Calculated properties

La3Ga5HfO14 (P321, #150) was studied in an estimate of Ce³⁺'s light (r2SCAN+U ΔSCF and a learned potential's force constants, scaled to measurement), where its estimated photon energy of 5d → 4f emission from trivalent cerium equals 3.23 eV.
Fe5Be (Cmmm, #65) was studied in r2SCAN meta-GGA, where its net magnetic moment μ equals 2.10 μB per atom.
Within r2SCAN meta-GGA, the (110) facet of YbNiH3 (Pm-3m, #221) (remark: on the YbNiH side of (110), next to Ni and Yb) is found to have a H2 dissociated-state energy with the fragments next to each other (r2SCAN meta-GGA) of -1.62 eV.
scheelite-type lithium gadolinium molybdate (I-4, #82) was studied in r2SCAN meta-GGA, where its volume per atom equals 12.4 A^3/atom.
B2 MnZn was studied in r2SCAN meta-GGA, where its shear modulus G equals 38 GPa and its modulus of elasticity equals 100 GPa.
The (113) facet of MnFePd6 (P4/mmm, #123) was studied in r2SCAN meta-GGA, where its vacuum work function equals 4.67 eV.
Within r2SCAN meta-GGA, stannite copper cadmium tin selenide is found to have a volume per atom of 24.5 A^3/atom. Experiment gives it a volume of 24.26 Å³/atom (diffraction).
Within r2SCAN meta-GGA, La5Mo2O12 (C2/m, #12) is found to have a formation energy from the elements of -3.26 eV per atom.
Cs2Pd2Au (R-3m, #166) was studied in r2SCAN+rVV10 (remark: the magnetic order is undecided), where its net magnetic moment μ equals 0.05 μB per atom.
Rb10O3Br4 (I4/mmm, #139) was studied in r2SCAN+rVV10, where its volume per atom equals 33.2 A^3/atom.
Within derived from HSE06, and from the study of doping limits (r2SCAN, against HSE06's band edges), Ag2InGaTe4 (I-4) is found to have an energy difference between the n-type and p-type doping limits of 1.12 eV.
Within r2SCAN+U, Ba8Cr7SbF40 (P1, #1) is found to have a calculated density of 4.86 g cm⁻³ and a formation energy with respect to competing phases of 16 meV/atom.